compound, symmetry, case, lab value, functional, remark, calculated energy band gap [eV]
ZnTe, R3m, -, "ZnTe (phase not stated): band gap 2.26 eV (300 K, direct; zincblende and wurtzite not distinguished)", DFT-LDA, -, 0.84
Hg3S2Te, "C2, monoclinic", +2.4% isotropic strain within the (100) plane, -, rVV10, -, 0.52
AlV2Ti2N3, "P63mc, hexagonal", at p = 8 GPa, -, DFT (PBE), -, 0.00
K2SiBrI5, "I4mm, tetragonal", -, -, DFT-LDA, -, 0.00
Pb2KBr5, "I4/mcm, tetragonal", -, "Pb2KBr5 (monoclinic, P21/c): band gap 4.12 eV", HSE06@PBE, -, 3.83
GeHf2N4, "P21/m, monoclinic", -, -, AM05, -, 1.50
WSnS2Se2, "P2/m, monoclinic", at p = 4 GPa, -, r2SCAN+rVV10, -, 0.00
SnCs2Cl6, "I4/mmm, tetragonal", -, "SnCs2Cl6 (Fm-3m): optical gap 4.53 eV (powder, diffuse reflectance)", PBE0, -, 4.70
naquite (FeSi), -, at p = 2 GPa, "FeSi (B20 cubic chiral, P213) at ambient pressure: band gap 0.06 eV (single crystal, electrical resistivity)", GW (G0W0@PBE), "doubtful: the step to a band edge, which was taken from another method's bands, may not hold here", 0.19
CdCl2-type NiCl2, "R-3m, rhombohedral", -3% isotropic strain within the (0001) plane, unstrained NiCl2 (R-3m): band gap 4.7 eV, LDA+U, -, 2.85
Ga2AlP2As, P3m1, -3.6% biaxial strain in the (0001) plane, -, DFT (r2SCAN), -, 1.21
hexagonal close-packed Rh, -, -, "Rh (Fm-3m): band gap 0 eV (a metal, no gap)", TPSS, -, 0.00
ScZrVMn, Pmmm, +4.5% shear strain between [100] and [010], -, DFT (PBEsol), not the ground state, 0.00
TaAgO3, "R-3c, rhombohedral", -1.5% strain applied along the [0001] axis, -, hybrid DFT (HSE06), -, 3.22
Zn5S4Se, I-4m2, -, -, DFT (PBEsol), -, 1.81
4H-ZnS, -, +3% isotropic strain within the (0001) plane, "unstrained ZnS (4H, P63mc): band gap 3.85 eV", DFT (PBEsol), -, 1.76
GaS, -, "sheet, +1% uniaxial strain in its plane, at right angles to a shortest lattice vector, other dimensions held", -, HSE06@PBE, -, 3.10
SiWO5, "Pm, monoclinic", -, -, HSE06@PBE, -, 4.32
ordered AlTe0.5Se0.5, "R3m, rhombohedral", -, -, hybrid DFT (HSE06), -, 1.62
TaV2AsS6, "Cm, monoclinic", -, -, DFT-LDA, -, 0.00
Ba2ZrSnO6, P4/mmm, -1% uniaxial strain along [110], "unstrained BaZr0.5Sn0.5O3 (alloy, Pm-3m): band gap 4.2 eV (UV-vis diffuse reflectance at room temperature)", DFT (PBEsol), -, 3.41
CuAu-ordered In0.5Ga0.5Sb, "P-4m2, tetragonal", -, "In0.5Ga0.5Sb (alloy, F-43m): band gap 0.43 eV", r2SCAN+D4, doubtful: so small a gap may close between the k-points, 0.07
MnNaAs, "P4/nmm, tetragonal", sheared by +6.75% between the [110] and [001] axes, -, r2SCANh, -, 1.59
ilmenite-type LiNbO3, R-3, "-2.25% biaxial strain in the (0001) plane, other dimensions held", "unstrained LiNbO3 (trigonal, R3c): band gap 4.2 eV (single crystal)", HSE06@PBE, -, 5.83
Te2Ta2O9, Fdd2, -, -, hybrid DFT (HSE06), -, 4.07
ordered Mg0.5Cd0.5Te, "P4/mmm, tetragonal", -1.5% strain applied along the [001] axis, -, DFT (r2SCAN), -, 0.00
ordered GeTe0.5Se0.5, "Pmc21, orthorhombic", "under uniaxial strain of -3.6% in the [100] direction, other dimensions fixed", -, DFT-LDA, -, 0.00
ZrHfIn4Si2O14, "Cm, monoclinic", -, -, DFT (PBE), -, 2.51
MoFe2Al, Fm-3m, -, -, DFT (PBEsol), not the ground state, 0.00
ordered Hf0.5Zr0.5, "Cmmm, orthorhombic", at p = 4.5 GPa, -, DFT (PBE), -, 0.00
Mg2Pb, Fm-3m, at 4.5 GPa, -, DFT (r2SCAN), -, 0.21
ordered Mg0.5Cd0.5Se, "P63mc, hexagonal", keeping the MgZnSe2 lattice, -, DFT (PBE), -, 1.58